First-principles data

Experiment gives TiC (Fm-3m) a volume of 10.13 Å³/atom (diffraction). At the rev-vdW-DF2 level, zinc-blende TiC (F-43m) shows an atomic volume of 13.1 Å3/atom.